Computed values

Fe₄CoZnO₈ [#216] | r2SCAN+U | magnetic moment per atom 1.21 Bohr magnetons per atom; vs measured: Co0.5Zn0.5Fe2O4 (alloy, Fd-3m): saturation moment per atom 0.8286 μB (nanostructure, 4 K, VSM to 10 T)